Calculations on ordered In2Se2.5S0.5 (space group Pm, monoclinic) with LMBJ yield an electron effective mass of 0.23 electron masses.

Calculations on Cu2TeBr6 (space group R-3) (+2.4% uniaxial strain along [1-100]) with rev-vdW-DF2 yield a volume of 28.8 Å³ per atom.

With PET-OMAD-S (machine-learned potential), we obtain for ScY3As3S (space group Amm2, orthorhombic) a transverse speed of sound in a polycrystal of 3.193 km/s and an elastic Debye temperature of 376.4 K.

With SevenNet-0 (machine-learned potential), we obtain for LaSeF (space group R-3m) an elastic constant C44 of 10.11 GPa, a Poisson's ratio (Hill average) of 0.368, a longitudinal speed of sound in a polycrystal of 4.085 km/s, a transverse speed of sound in a polycrystal of 1.869 km/s and an elastic Debye temperature of 213.9 K.

With r2SCAN meta-GGA, we obtain for Rh2Ta (space group Cmcm, orthorhombic) (on the lattice of TaPt2) a calculated band gap of 0.00 eV.

Calculations on CdPb4Te2Se3 (space group Cm, monoclinic) with mBJ yield a hole mass (harmonic mean over directions) of 0.382 m_e.

Calculations on TiIr (space group Cmmm) (+1.5% biaxial strain in the (001) plane, other dimensions held) with HSE06 hybrid DFT (remark: without LO-TO splitting) yield a highest zone-center phonon of 307 cm⁻¹.

With AM05+SOC, we obtain for RuCrZrTa (space group P4mm, tetragonal) (on the lattice of TaNbCrRu) a magnetic moment of 0.10 μB per atom.

Measurements on ScN (Fm-3m) find a highest zone-centre phonon of 340.7 cm⁻¹ (film, spectroscopic ellipsometry). Calculations on rock-salt ScN (-1.5% biaxial strain in the (110) plane) with DFT (PBEsol) (remark: without LO-TO splitting) yield a highest zone-center phonon of 353 cm⁻¹.

Calculations on CoPd2In2 (space group P3m1) with DFT (PBEsol) (remark: without LO-TO splitting) yield a highest zone-center phonon of 222 cm⁻¹.

Calculations on Pd8Pt2NbTa (space group C2/m, monoclinic) with CHGNet 0.3.0 (machine-learned potential) yield a lowest optical phonon at the zone centre (negative if imaginary) of 24.08 cm⁻¹.

With SevenNet-l3i5+D3(BJ) (machine-learned potential), we obtain for ZnCdMgSe3 (space group R3m, rhombohedral) a formation energy of -0.79 eV per atom.

Calculations on CaBeSi (space group F-43m) with PET-MAD-S 1.6+D3(BJ) (machine-learned potential) yield a lowest optical phonon at the zone centre (negative if imaginary) of 315.0 cm⁻¹.

With PET-OMAD-S (machine-learned potential), we obtain for Zn3Al5 (space group Cmmm) a bulk modulus of 74 GPa.

With DFT (PBEsol), we obtain for VK3O8 (space group I-42m, tetragonal) a formation energy of -1.37 eV per atom.

Calculations on Ga2SiS (space group I-42d) (+1% uniaxial strain along [100]) with DFT (PBEsol) yield a calculated smallest direct gap of 1.328 eV.

Calculations on VS (space group Pnma, orthorhombic) with DFT (PBEsol) (remark: without LO-TO splitting) yield a highest zone-center phonon of 412 cm⁻¹.

Calculations on IrCs4O4 (space group C2/m, monoclinic) with r²SCANh yield a magnetic moment of 0.33 μB per atom.

With r2SCAN meta-GGA, we obtain for Zn2Rh2CaB (space group P4/mmm, tetragonal) a formation energy of -0.53 eV per atom.

With r²SCAN+D3(BJ), we obtain for Cs3Au2Br (space group P4/mmm) a static dielectric constant of 7.6.

With GAM, we obtain for Ga6P2AsSb3 (space group P3m1, trigonal) (+3.6% uniaxial strain along [0001]) a volume of 27.4 Å³ per atom.

With HISS, we obtain for Cu2Y2Zn2As3P (space group Cm, monoclinic) (remark: doubtful) an electron effective mass of 0.37 electron masses.

With PET-OMAD-S (machine-learned potential), we obtain for ReB2 (space group R-3m, rhombohedral) (+1.6% biaxial strain in the (10-10) plane) (remark: without LO-TO splitting) a highest zone-center phonon of 927 cm⁻¹.

When MnCo2Sn (Fm-3m) is measured, the saturation moment per atom is 1.27 μB (saturation magnetisation). Calculations on MnCo2Sn (space group Fm-3m) with PBEsol+SOC yield a magnetic moment of 1.25 μB per atom.